DFT results

According to HSE06@PBE, alpha-cadmium indium selenide has a theoretical E<sub>g</sub>^dir of 1.701 eV. As measured, it has a smallest direct gap of 1.72 eV (pseudocubic, 300 K, optical). According to DFT-LDA, GaB<sub>3</sub>N<sub>4</sub> in Imm2 (under an applied pressure of 3 GPa) (remark: doubtful) has a hole effective mass (harmonic mean over directions) of 0.774 m0. At the rSCAN level, VWN<sub>2</sub> in P3m1 (remark: doubtful: it includes the strain energy of another functional's geometry) shows an E<sub>form</sub> of -0.66 eV/atom. According to DFT (PBEsol), GST in Cm (biaxial ε<sub>∥</sub> = +3.6%, (100) plane) (remark: doubtful) has an E<sub>strained</sub> − E<sub>unstrained</sub> of 20.74 meV per atom. According to HSE06@PBE, Sr2ZnMoO6 in I4/m has a theoretical E<sub>gap</sub> of 4.16 eV. Experiment gives it a band gap of 2.7 eV (powder, diffuse reflectance). At the DFT-LDA level, Mn2ZrTiO6 in R3 (+1.5% biaxial strain in the (0001) plane) shows a max. atomic spin moment m<sub>s</sub> of 4.226 μB, an E<sub>strained</sub> − E<sub>unstrained</sub> of 4.820 meV per atom and a mean in-plane stress (negative in compression) of 5.008 GPa. At the PET-OMAD-S (machine-learned potential) level, ZrRuSi in P-62m (+4.5% shear strain between [1-100] and [11-20]) shows an E<sub>strained</sub> − E<sub>unstrained</sub> of 10.01 meV per atom and a shear component of the stress tensor of 4.586 GPa. At the MACE-MPA-0 (machine-learned potential) level, ZrMoSi<sub>4</sub> in P2 shows a mean atomic volume of 15.0 Å3/atom.